formula	symmetry	case	method	volume per atom [Å³ per atom]	observed
Ruddlesden-Popper Ba<sub>2</sub>SnO<sub>4</sub>	-	under an applied pressure of 3 GPa	rigid-ion Morse (force field)	15.9	Ba2SnO4 (I4/mmm) at ambient pressure: volume 16.17 Å³/atom (diffraction)
Ca<sub>2</sub>SeS	P4/mmm	-	PET-OMAD-S (machine-learned potential)	23.8	-